{"formula": "rhombohedral Cr3 Mn1 Ta2", "sg": "No. 166", "xc": "MACE-MPA-0 (machine-learned potential)", "minimum optical phonon frequency ω_min at the Γ point (imaginary modes negative) [cm^-1]": 129.6}
{"formula": "orthorhombic As2 Ga5 P3", "sg": "No. 44", "xc": "HISS", "computed lowest direct bandgap [eV]": 2.381, "experiment": "GaP0.6As0.4 (alloy, F-43m): smallest direct gap = 2.16 eV (polycrystal, 1e+17 carriers per cm³, 300 K, electroreflectance)"}
{"formula": "trigonal Ba1 Ca1 Ga2 Zn2", "sg": "No. 164", "xc": "PET-OMat-S (machine-learned potential)", "remark": "without LO-TO splitting", "highest phonon wavenumber at q = 0 (without LO–TO splitting) [cm^-1]": 202}
{"formula": "hexagonal gallium arsenide (GaAs)", "sg": "No. 194", "xc": "PET-OMAD-S (machine-learned potential)", "remark": "without LO-TO splitting", "highest phonon wavenumber at q = 0 (without LO–TO splitting) [cm^-1]": 175, "experiment": "GaAs (F-43m): highest zone-centre phonon = 269 cm⁻¹ (far-infrared ellipsometry)"}
{"formula": "trigonal As1 P1", "sg": "No. 164", "xc": "LDA", "remark": "doubtful: it relaxed to a cell whose proportions differ from the given one's by over 8%", "cell volume per atom [Å^3/atom]": 20}
{"formula": "tetragonal Au1 Mg2 Rh1", "sg": "No. 123", "xc": "HSE06", "remark": "doubtful: it includes the strain energy of another functional's geometry", "ΔEf [eV per atom]": -0.7}
{"formula": "A15 Nb3Ge", "sg": "Pm-3n", "case": "-0.75% uniaxial strain along [110]", "xc": "SevenNet-l3i5 (machine-learned potential)", "strain energy [meV/atom]": 0.541, "σ (uniaxial, tension positive) [GPa]": -1.339}
{"formula": "monoclinic In1 N6 Sc1 W2", "sg": "No. 6", "case": "(100)-plane biaxial strain: -2%", "xc": "r²SCAN", "strain energy [meV/atom]": 7.955, "mean in-plane normal stress in the tension-positive convention [GPa]": -4.489}
{"formula": "chalcopyrite zinc silicon nitride", "xc": "HSE06", "computed lowest direct bandgap [eV]": 4.764, "harmonic mean of the directional hole effective masses [mₑ]": 1.118}
{"formula": "coesite (SiO2)", "sg": "C2/c", "case": "+1.2% biaxial strain in the (100) plane", "xc": "r²SCAN", "minimum optical phonon frequency ω_min at the Γ point (imaginary modes negative) [cm^-1]": 79.52, "mean clamped-ion dielectric constant": 2.522, "long-wavelength refractive index n∞ averaged over polarisation directions": 1.588, "experiment": "unstrained SiO2 (amorphous): electronic permittivity = 2.1; unstrained SiO2 (moganite, C2/c): refractive index = 1.52 (at 589 nm, mean index)"}
{"formula": "trigonal Mo1 V5", "sg": "No. 164", "case": "(0001)-plane biaxial strain: +2.4%", "xc": "GGA-PBEsol", "remark": "without LO-TO splitting", "highest phonon wavenumber at q = 0 (without LO–TO splitting) [cm^-1]": 287}
{"formula": "rhombohedral Al7 P4 Sb3", "sg": "No. 160", "xc": "r2SCAN+rVV10", "remark": "doubtful: it includes the strain energy of another functional's geometry", "ΔEf [eV per atom]": -0.4}
{"formula": "B4 magnesium oxide", "xc": "HSE06", "computed electronic band gap [eV]": 5.2, "experiment": "MgO (Fm-3m): band gap = 7.8 eV"}
{"formula": "trigonal As1 Au1 Sn1", "sg": "No. 156", "xc": "PET-OMAD-S (machine-learned potential)", "cell volume per atom [Å^3/atom]": 21}
{"formula": "BaSrBi10", "sg": "C2/m", "case": "+6.75% shear strain between [010] and [100]", "xc": "r²SCAN", "remark": "doubtful: it relaxed to a cell whose proportions differ from the given one's by over 8%", "minimum optical phonon frequency ω_min at the Γ point (imaginary modes negative) [cm^-1]": 20.49}
{"formula": "rhombohedral mercury(II) cyanamide (HgCN₂)", "sg": "No. 166", "xc": "LDA", "remark": "doubtful", "εs": 17}